DFT results

SevenNet-0+D3(BJ) (machine-learned potential) predicts that NbPO5 in P4/nmm (remark: without LO-TO splitting) has an ω_max(Γ) of 1109 cm⁻¹.
SevenNet-0 (machine-learned potential) gives LiAuP2 in C2/m a G_Hill of 12.56 GPa, an E_VRH of 33.15 GPa, a Poisson's ratio (Hill) of 0.320, a longitudinal wave velocity of the polycrystalline aggregate of 2.973 km/s, a v_t (polycrystal) of 1.531 km/s and an elastic-constant Debye temperature T_D of 186.2 K.
optB88-vdW gives Ga2PSb in P3m1 (-0.5% uniaxial strain along [1-100]) a theoretical band gap of 0.00 eV.
r2SCAN+rVV10 predicts that D03 GaMn3 in Fm-3m (remark: not the ground state) has a theoretical band gap of 0.00 eV. In the lab, GaMn3 (tetragonal DO22, I4/mmm) shows a band gap of 0 eV (a metal, no gap).
LDA gives the Ca-Hf-Ir-Al compound CaHfIr2Al in I-4m2 a mean density of states in a window of roughly ±0.2 eV centred on E_F of 0.478 states/eV per atom.
PBEsol predicts that the Ca-Mg-Ag-Au compound Ca6Mg3AgAu2 in Cmmm has a theoretical band gap of 0.00 eV.
GFN1-xTB (tight binding) predicts that Al2In3P4As in R3m has a lowest zone-center optical phonon frequency (negative if imaginary) of 27.77 cm⁻¹.
PBEsol gives Rb3KH4Po4 in Imm2 a formation enthalpy of -0.47 eV/atom.
PBEsol gives Fr2CdH4 (francium cadmium hydride) in I4/mmm (+3.6% shear strain between [001] and [110]) (remark: without LO-TO splitting) an ω_max(Γ) of 1086 cm⁻¹.
MACE-MPA-0 (machine-learned potential) predicts that KNaTl2Cl4 (potassium sodium thallium chloride) in P2/m has a B_0 of 19 GPa.
PBEsol predicts that SrS2 (strontium sulfide) in I4/mcm has a theoretical band gap of 1.17 eV. In the lab, SrS2 (C2/c) shows a band gap of 2.47 eV (nanostructure, diffuse reflectance).
PBEsol predicts that In2Ti2O7 (indium titanium oxide) in C2/m has an atomic volume of 13.7 Å³/atom.
PBEsol+DMFT gives the Mn-Pb compound Mn3Pb in P4mm (on the lattice of Mn3Sn) a largest long-lived d-shell local moment in the paramagnetic state of 2.602 μ_B and a largest equal-time local magnetic moment of any d shell of 3.034 μ_B.
PBEsol gives Bi3Al3KCs2H3 in R3 (remark: doubtful) an average electronic part of the relative permittivity of 10.04 and a direction-averaged n(0) of 3.168.
HLE16 predicts that NaH2I in Pmmn has a conduction-band effective mass of 0.53 m_e.
PBEsol predicts that Pt3IrSi2 (platinum iridium silicide) in P-4m2 has a B_0 of 247 GPa.